DFT results

Task: estimate the BLYP result for BaVN3 (Cmcm) (at 16 GPa).
Answer: volume 14.5 Å^3/atom

Task: estimate the r2SCAN result for ScAlN<sub>2</sub> (P3m1).
Answer: volume 12.4 Å^3/atom

Task: estimate the HSE12s result for GeTaSi2C3Sn (Cm).
Answer: volume 15.1 Å^3/atom

Q: What does PBEsol give for SrPd<sub>2</sub>In (P6<sub>3</sub>/mmc) (+0.5% uniaxial strain along [11-20])?
A: The volume is 23.0 Å^3/atom.

Task: estimate the rVV10 result for hexagonal Sb2Te (P-3m1) (+1.6% uniaxial strain along [1-100]).
Answer: volume 33.8 Å^3/atom

Task: estimate the r2SCAN+SOC result for Hf<sub>2</sub>Ta<sub>3</sub>N<sub>4</sub> (P-3m1).
Answer: volume 11.9 Å^3/atom

Task: estimate the PET-OMat-S (machine-learned potential) result for HfRhPtSi (I-4m2).
Answer: volume 15.6 Å^3/atom

Task: estimate the r2SCAN result for Cs<sub>3</sub>BrCl<sub>2</sub> (Cmcm).
Answer: volume 44.7 Å^3/atom

Q: What does MACE-MPA-0 (machine-learned potential) give for monoclinic SrZrAsPO8 (Cm)?
A: The volume is 15.3 Å^3/atom.

Task: estimate the SCAN result for BVO4 (I-4).
Answer: volume 14.2 Å^3/atom

Task: estimate the PBEsol result for InCu<sub>2</sub>Bi (Pm) (at 8 GPa).
Answer: volume 17.3 Å^3/atom

Q: What does HSE06 give for SrSnH<sub>6</sub> (Fm-3m)?
A: The volume is 18.8 Å^3/atom.

Task: estimate the r2SCAN+SOC result for Ba<sub>4</sub>SSe<sub>3</sub> (Pmmm).
Answer: volume 35.8 Å^3/atom

Task: estimate the HSE06 result for ZnSn2 (Fm-3m).
Answer: volume 25.3 Å^3/atom

Task: estimate the N12 result for Be2SnPbPAs3 (P1).
Answer: volume 21.5 Å^3/atom

Task: estimate the rSCAN result for TiAgGa2 (P4/mmm).
Answer: volume 15.8 Å^3/atom

Task: estimate the SCAN+rVV10 result for YCo2Ag (P4/mmm) (remark: doubtful: it relaxed to a cell whose proportions differ from the given one's by over 8%).
Answer: volume 16.7 Å^3/atom

Q: What does r2SCAN+D3(BJ)-ATM+SOC give for HfSeTe (P3m1) (at 1.5 GPa)?
A: The volume is 26.8 Å^3/atom.

Q: What does r2SCAN give for CaIrZn (Imma)?
A: The volume is 17.8 Å^3/atom.

Task: estimate the PBEsol result for CdH<sub>4</sub>O<sub>2</sub>Br<sub>2</sub> (C2/m).
Answer: volume 17.2 Å^3/atom

Task: estimate the LDA result for Ta<sub>3</sub>Cr (P4/mmm) (+2% biaxial strain in the (100) plane).
Answer: volume 15.9 Å^3/atom

Q: What does optB86b-vdW give for zincblende CdSe (-1.5% uniaxial strain along [110])?
A: The volume is 28.9 Å^3/atom.
In the lab, unstrained CdSe (P63mc) shows a volume of 28.05 Å³/atom (diffraction).

Task: estimate the PBEsol result for Mo2TiC3 (I4/mmm).
Answer: volume 10.0 Å^3/atom

Q: What does MACE-MPA-0 (machine-learned potential) give for CsBeAs (P-6m2)?
A: The volume is 27.0 Å^3/atom.